Calculated properties

| Crystal | Symmetry | Case | Theory | Remark | Result | experiment |
|---|---|---|---|---|---|---|
| VMo4(100) slab | C2/m, No. 12 | 18.9 Å thick | HSE | - | density of states N(E) averaged over approximately EF ± 0.2 eV 0.478 states/eV per atom | - |
| Sr3PdP4 | Immm, No. 71 | - | GGA-PBEsol | without LO-TO splitting | maximum zone-center phonon frequency (no LO-TO splitting) 420 cm⁻¹ | - |
| SnSe | I4/mmm | (110) surface, 6.0 Å film | GGA-PBEsol | - | EA 4.00 eV | SnSe (orthorhombic (GeS-type, Pnma)): electron affinity 4.03 eV ((100) face, photoemission plus optical absorption) |
| Ta2Te3 | C2/m, No. 12 | - | r2SCAN+D3(BJ) | - | heat of formation -0.41 eV atom⁻¹ | - |
| HfCoNiIn | F-43m | - | r²SCAN | doubtful; without LO-TO splitting | maximum zone-center phonon frequency (no LO-TO splitting) 205 cm⁻¹ | - |
| Zr3Te2Se | Cmcm, No. 63 | - | r²SCAN | - | mean bond length at the Se site for 6-fold coordination 2.801 Å | - |
| BaCu2Ge | C2/m, No. 12 | - | GGA-PBEsol | - | calculated band gap 0.00 eV | - |
| Mg2CuAs2O8(001) slab | P-1, No. 2 | 18.6 Å thick | HSE | - | net spin moment 0.08 μ_B/atom | - |
| SrCu3Ge2(110) slab | C2/m, No. 12 | 11.6 Å thick | vdW-DF3-opt2 | - | work function Φ 3.67 eV | - |
| Ba2Cu3BiO6(101) slab | P4/mmm, No. 123 | 3.7 Å thick | HSE | - | density of states N(E) averaged over approximately EF ± 0.2 eV 0.591 states/eV per atom | - |
| Ba2ScPd4Sb3 | C222, No. 21 | substitutional Rb on the Ba site (Rb_Ba), 1 out of 6 | r²SCAN | - | substitution energy 1.89 eV | - |
| YAgCuIn(110) slab | F-43m, No. 216 | 4.8 Å thick | DFT-LDA | - | density of states N(E) averaged over approximately EF ± 0.2 eV 0.563 states/eV per atom | - |
| ScCoBN(100) slab | P4/nmm, No. 129 | 8.2 Å thick | DFT-LDA | - | density of states N(E) averaged over approximately EF ± 0.2 eV 0.486 states/eV per atom | - |
| ScCo6Ge4Si2(10-11) slab | P6/mmm, No. 191 | 11.2 Å thick | vdW-DF3-opt2 | doubtful: it includes the strain energy of another functional's geometry | surface energy per unit area 1.97 J m⁻² | - |
| SrBe2PAs | I4mm | (100) surface, 5.6 Å film | r²SCAN | - | ⟨dNN⟩ 2.348 Å; shortest interatomic distance d_min 2.079 Å | - |
| Hg2SiGeS2 | Pc | - | GGA-PBEsol | - | volume per atom 21.5 A^3/atom | - |